HSE06@PBE run on BeNaAs (P63/mmc, #194) finished: theoretical band gap = 2.01 eV
PW91 run on rock-salt LiBr, at a pressure of 6 GPa finished: theoretical band gap = 5.69 eV; vs experimental value: LiBr (Fm-3m) at ambient pressure: band gap = 7.9 eV
TPSS run on SnHfSe2S2, nanosheet finished: theoretical band gap = 0.00 eV
PBE run on corundum-type In2S3, +1% equibiaxial strain in (10-10) (remark: doubtful: the gap is so narrow that the bands may be crossed or inverted) finished: theoretical band gap = 0.13 eV; vs experimental value: unstrained In2S3 (I41/amd): band gap = 2.1 eV
r2SCAN run on TaNbGa6 (P4/mmm), +3% biaxial strain in the (001) plane, other dimensions held finished: theoretical band gap = 0.00 eV
GW (G0W0@PBE) run on B3 AlP, at a pressure of 3 GPa finished: theoretical band gap = 2.25 eV; vs experimental value: AlP (zincblende, F-43m) at ambient pressure: band gap = 2.43 eV (300 K, indirect)
HSE06@PBE run on 10H-SiC (P3m1, #156), +2% [0001] uniaxial strain, lateral dimensions fixed finished: theoretical band gap = 2.88 eV; vs experimental value: unstrained SiC (phase not stated): band gap = 3.0 eV (indirect)
PBE+D3(BJ) run on In2MgSe4 (R-3m, #166) finished: theoretical band gap = 0.41 eV
GFN1-xTB (tight binding) run on TiSi5C6 (R3, #146) finished: theoretical band gap = 1.07 eV
r2SCAN run on ordered Hf0.5Zr0.5O2 (Pmmn, #59), under biaxial strain of +1.5% in the (001) plane, other dimensions fixed finished: theoretical band gap = 4.51 eV
PBEsol run on ordered Hf0.5Zr0.25Ti0.25O2 (Pmm2, #25), +1% equibiaxial strain in (001) finished: theoretical band gap = 3.32 eV
rev-vdW-DF2 run on ScB2N3 (P63/mcm), on the lattice of AlB2N3 finished: theoretical band gap = 0.38 eV
PW91 run on NiNd2Si3 (P-6m2, #187) finished: theoretical band gap = 0.00 eV
optB88-vdW run on NbC (P63/mmc, #194) finished: theoretical band gap = 0.00 eV; vs experimental value: NbC (Fm-3m): band gap = 0 eV (a metal, no gap)
HSE06 run on Sb2STe2, nanosheet, +0.75% in-plane biaxial strain finished: theoretical band gap = 1.15 eV
HSE03 run on ordered VS0.5Se1.5 (P3m1, #156) finished: theoretical band gap = 0.00 eV
HSE06@PBE run on Bi5SbSe4Te5 (Cm, #8), -2.4% equibiaxial strain in (001) finished: theoretical band gap = 0.50 eV
GFN1-xTB (tight binding) run on 3R-WS2, -1.6% strain applied along the [11-20] axis finished: theoretical band gap = 1.82 eV; vs experimental value: unstrained WS2 (3R, R3m): optical gap = 2.07 eV
GW (G0W0@PBE) run on cubic CdTe finished: theoretical band gap = 1.32 eV; vs experimental value: band gap = 1.51 eV (single crystal, 300 K, optical absorption)
WC run on Mo2W3Nb (Amm2, #38), +2.25% [010] uniaxial strain, lateral dimensions fixed finished: theoretical band gap = 0.00 eV
PBE+D3(BJ) run on ordered Ga0.625Al0.375Se (P3m1, #156), +3% equibiaxial strain in (0001) finished: theoretical band gap = 0.57 eV
PBE run on TiTaO4 (Cmmm, #65), +1.5% equibiaxial strain in (100) finished: theoretical band gap = 0.00 eV
GW (G0W0@PBE) run on t-HfO2, at a pressure of 8 GPa finished: theoretical band gap = 6.28 eV; vs experimental value: HfO2 (phase not stated): band gap = 6.0 eV (gate oxide)
optB88-vdW run on rock-salt TiN (Fm-3m), +0.5% uniaxial strain along [111] finished: theoretical band gap = 0.00 eV; vs experimental value: unstrained TiN (rock-salt (B1), Fm-3m): band gap = 0 eV (a metal, no gap)